Compound, Symmetry, System, Method, Calculated band-gap energy [eV], observed
CdZnSe2, P3m1, -, LDA, 0.6, "CdZnSe2 (alloy, F-43m): band gap 2.1 eV (experimental value quoted from Adachi's 2009 compilation)"
CdSnO3, C2/m, -, HSE06@PBE, 2.1, CdSnO3 (Pnma): band gap 3.0 eV (powder)
Bi2Sb6SeS5Te6, Pm, -, r²SCAN+D4, 0.7, -
rhombohedral ordered Mg0.5Zn0.5Se, R3m, -, HSE06+D3(BJ)-ATM, 2.8, -
skippenite (Bi2Se2Te), R-3m, "sheet, 1 layer", PBE+D3(BJ), 1.2, "bulk Bi2Se2Te (alloy, R-3m): band gap 0.25 eV (ARPES at 10-80 K)"
orthorhombic chromium(III) oxychloride, Pmmn, -, r²SCAN+rVV10, 1.6, band gap 2.8 eV (bulk)
zinc blende germanium carbide, F-43m, -, r²SCAN+rVV10, 1.9, -
orthorhombic As1 Ga1 In2 P2, Imm2, "(010) slab, 18.4 Å film", PBE, 0.9, -